## AgSi<sub>2</sub>As<sub>3</sub> in Imm2, no. 44
HSE06 hybrid DFT results
computed band gap: 0.08 eV

## As2O2S in P1
HSE06 hybrid DFT results
computed band gap: 3.40 eV

## SbP in Pnma, no. 62
r2SCAN+rVV10 results
B<sub>0</sub>: 31 GPa

## La<sub>3</sub>BeTiS<sub>7</sub> in P6<sub>3</sub>, no. 173
HSE06, on the structure from r2SCAN results
ion-clamped dielectric constant from the HSE06 hybrid functional: 6.49

## CaCuZn<sub>2</sub> in Cmcm, no. 63
r2SCAN meta-GGA results
volumetric mass density: 5.30 g/cm³
signed distance to the hull of all other phases (positive above): 22 meV atom⁻¹
E<sub>coh</sub>: 2.47 eV per atom
DOS at the Fermi level: 0.40 per eV per atom

## Nb<sub>7</sub>Bi in Pm-3, no. 200
r2SCAN meta-GGA results
average volume per atom: 18.9 Å³/atom

## Fe<sub>8</sub>Co<sub>2</sub>Ga in C2/m, no. 12
r2SCAN meta-GGA results
average volume per atom: 11.7 Å³/atom

## Mg6Ni3Mn2O12 in C2
r2SCAN+U results
largest local moment: 3.37 Bohr magnetons
saturation magnetisation μ_0M_s: 0.31 T
energy of the lowest non-ferromagnetic order relative to the ferromagnetic state: -53 meV per magnetic atom

## BS in C2/m
HSE06 hybrid DFT results
computed band gap: 3.30 eV
observed: BS (rhombohedral (r-BS), R-3m): optical gap = 3.1 eV (powder, absorption onset at 400 nm, p-type, UV-vis absorption)

## Ti3Ge in I-4
r2SCAN meta-GGA results
G: 64 GPa
Young's modulus E: 165 GPa

## KCoO2 in R-3m, no spin
r2SCAN+U results
volumetric mass density: 4.90 g/cm³
observed: KCoO2 (tetragonal, P4/nmm): density = 3.65 g/cm³ (powder, directly measured, not X-ray density)

## Sr3CaB8O16 in Pba2
r2SCAN meta-GGA results
ε<sub>s</sub>: 6.7

## alpha-Hf
r2SCAN meta-GGA results
average volume per atom: 22.3 Å³/atom
observed: volume = 22.35 Å³/atom (diffraction)

## Ir<sub>2</sub>Sn<sub>3</sub> in P6<sub>3</sub>/mmc, no. 194
r2SCAN meta-GGA results
computed band gap: 0.00 eV

## B1 TbTe
r2SCAN+rVV10 results
average volume per atom: 28.9 Å³/atom
observed: volume = 28.89 Å³/atom (diffraction)

## In4S3 in C2/m
HSE06 hybrid DFT results
computed band gap: 1.72 eV